We ran PET-OMat-S (machine-learned potential) on Rh4MoAl5 [No. 123] and found that its shear modulus (Hill average) is 83.41 GPa, its Young's modulus (Hill average) is 217.2 GPa, its elastic constant C11 is 267.8 GPa, its elastic constant C12 is 152.1 GPa, its elastic constant C13 is 136.8 GPa and its elastic constant C33 is 262.1 GPa.
Measurements on unstrained Mn3Si (Heusler type, Fm-3m) find an ordered moment of 2 μB (for Mn, Mn I site, approximate). We ran WC on Mn3Si [No. 223] (using the Mo3Si cell parameters) and found that its density of states within about 0.2 eV of the Fermi level is 1.881 states/eV per atom, its spin polarisation near the Fermi level is -6.60 % and its largest spin moment on one atom is 2.531 μB.
When RhCu4Al5 [C2/m] (+4.5% biaxial strain in the (010) plane) is calculated with HSE06, the volume is 15 Å³/atom.
When Al4Au2PtPdLa2 [No. 38] is calculated with PET-OMat-S (machine-learned potential) (remark: without LO-TO splitting), the highest zone-center phonon frequency is 314 cm-1.
When Au4Ti [No. 87] is calculated with HSE06, the volume is 17 Å³/atom.
When Ag2GeS3 (Cmc21) is measured, the band gap is 1.98 eV (optical absorption edge). When Ag2GeS3 [No. 8] is calculated with HSE06, the calculated band gap is 0.0 eV.
When Pd6PTe2 [No. 107] is calculated with r2SCAN+rVV10+SOC, the formation energy is -0.2 eV/atom.
When InSc4YN6 [No. 156] is calculated with optB88-vdW, the hole mass (harmonic mean over directions) is 0.405 m_e.
When Co5Fe3Mn2 [No. 123] (at p = 12 GPa) is calculated with PBEsol, the lattice constant a is 2.391 Å, the lattice constant c is 17.05 Å, the density is 9.746 g/cm³, the mean distance to the nearest neighbour is 2.385 Å, the shortest distance from Co to its first shell of neighbours is 2.377 Å and the longest distance from Co to its first shell of neighbours is 2.426 Å.
We ran GLLB-SC on AsSe2 [No. 5] and found that its calculated band gap is 2.0 eV.
When Ga3Cu12Ge [No. 42] is calculated with PBEsol, the volume is 12 Å³/atom.
We ran HSE06 on Cd3MnTe4 [R3m] (spins ferromagnetic) (remark: doubtful: it includes the strain energy of another functional's geometry) and found that its formation energy is -0.6 eV/atom.
When RhAsS [No. 31] is calculated with revTPSS (remark: doubtful: it includes the strain energy of another functional's geometry), the formation energy is -0.6 eV/atom.
When Al3Cu3Co [No. 160] is calculated with EAM (force field) (remark: doubtful: it relaxed to a cell whose proportions differ from the given one's by over 8%), the lowest optical phonon at the zone centre (negative if imaginary) is 40.87 cm⁻¹.
When Cu2GeS3 [No. 8] is calculated with MACE-MPA-0 (machine-learned potential), the volume is 19 Å³/atom.
We ran GFN1-xTB (tight binding) on Nb2PtSe6 [No. 12] (under biaxial strain of +1.6% in the (010) plane) and found that its density of states within about 0.2 eV of the Fermi level is 0.411 states/eV per atom.